Calculated properties

We ran HISS on rock-salt GaTe (space group Fm-3m) and found that its atomic volume is 24.7 Å³ per atom. In experiments on GaTe (C2/m), the volume is 29.94 Å³/atom (diffraction).
When tetragonal BaRh2GaAs (space group I4mm) is calculated with SevenNet-0 (machine-learned potential), the atomic volume is 21.5 Å³ per atom.
We ran rVV10 on W3MoS3Se5 (space group P3m1) (-2% biaxial strain in the (0001) plane) and found that its atomic volume is 19.7 Å³ per atom.
When tetragonal MgFePt2 (space group P4/mmm) (biaxial ε∥ = +1%, (001) plane) is calculated with hybrid DFT (HSE06), the atomic volume is 15.1 Å³ per atom.
We ran DFT-PBEsol on tetragonal Ag2CuPS4 (space group I-4) and found that its atomic volume is 19.3 Å³ per atom.
When tetragonal Be5Se2Te3 (space group I-4m2) (at 3 GPa) is calculated with sX-LDA, the atomic volume is 18.7 Å³ per atom.
When cubic PtRu3 (space group Pm-3m) is calculated with PET-OMat-S (machine-learned potential), the atomic volume is 14.2 Å³ per atom.
We ran hybrid DFT (HSE06) on Sn2SeS (space group I41/amd) and found that its atomic volume is 25.9 Å³ per atom.
When cubic YAlF6 (space group Fm-3m) (biaxial ε∥ = +1.5%, (001) plane) is calculated with DFT (r2SCAN), the atomic volume is 16.1 Å³ per atom.
When rhombohedral B2Al3P2As3 (space group R3m) is calculated with PET-MAD-S 1.6 (machine-learned potential), the atomic volume is 18.2 Å³ per atom.
We ran BEEF-vdW on Cu2IrZn (space group P4/mmm) and found that its atomic volume is 13.3 Å³ per atom.
When cubic LiZrIrSn (space group F-43m) is calculated with PET-OMat-S (machine-learned potential), the atomic volume is 17.1 Å³ per atom.
When trigonal In7Sn2 (space group P-31m) (biaxial ε∥ = +0.8%, (11-20) plane) is calculated with DFT-PBEsol, the atomic volume is 26.0 Å³ per atom.
When monoclinic BaIn2Te3Se (space group C2) is calculated with r2SCAN+SOC, the atomic volume is 37.0 Å³ per atom.
We ran PET-OMat-S (machine-learned potential) on triclinic MoWO6 (space group P-1) and found that its atomic volume is 14.0 Å³ per atom.
We ran r2SCAN+D3(BJ) on trigonal Cu2GaAl2 (space group P-3m1) and found that its atomic volume is 14.3 Å³ per atom.
When orthorhombic CaSe2 (space group Cmcm) is calculated with TM, the atomic volume is 26.2 Å³ per atom.
When tetragonal Ta2ZrC2Si (space group I4mm) is calculated with r2SCAN+SOC, the atomic volume is 14.3 Å³ per atom.
We ran r2SCAN+D3(BJ)+SOC on SnPt2Se6 (space group P-3m1) (+1.5% biaxial strain in the (0001) plane) and found that its atomic volume is 22.9 Å³ per atom.
When rhombohedral Nb2Ni3Co (space group R-3m) (at 10 GPa) is calculated with DFT (LDA), the atomic volume is 11.7 Å³ per atom.
We ran DFT (LDA) on trigonal SrMgCu2Si2 (space group P-3m1) and found that its atomic volume is 17.3 Å³ per atom.
We ran hybrid DFT (HSE06) on monoclinic Ca2Fe2Ge2C (space group C2/m) and found that its atomic volume is 16.4 Å³ per atom.
We ran GFN1-xTB (tight binding) on GeBi4Te7 (space group P-3m1) (-1% biaxial strain in the (0001) plane) and found that its atomic volume is 28.7 Å³ per atom.
We ran r2SCAN+SOC on tetragonal Ta5W (space group P4/mmm) and found that its atomic volume is 17.6 Å³ per atom.
When orthorhombic Na2GeBr2Cl2 (space group Cmmm) is calculated with rev-vdW-DF2, the atomic volume is 26.6 Å³ per atom.
We ran DFT (LDA) on tetragonal Li2TlI3 (space group P-4m2) (at 1 GPa) and found that its atomic volume is 30.5 Å³ per atom.
When tetragonal ZnGeP2 (space group P-4m2) is calculated with DFT (LDA), the atomic volume is 19.4 Å³ per atom. As measured, ZnGeP2 (I-42d) has a volume of 20.05 Å³/atom (diffraction).
When trigonal ZrSnC2 (space group P3m1) is calculated with DFT (r2SCAN), the atomic volume is 16.3 Å³ per atom.
We ran PET-MAD-S 1.6 (machine-learned potential) on monoclinic InTaO4 and found that its atomic volume is 12.0 Å³ per atom. Measurements on it find a volume of 11.98 Å³/atom (diffraction).
When orthorhombic AtI3 (space group Cmc21) is calculated with r2SCAN+D3(BJ), the atomic volume is 45.0 Å³ per atom.
When rhombohedral Mg2Cd2HgTe5 (space group R3m) is calculated with DFT (LDA), the atomic volume is 33.0 Å³ per atom.
We ran DFT-PBEsol on tetragonal Sr2TeS (space group P4/mmm) and found that its atomic volume is 31.7 Å³ per atom.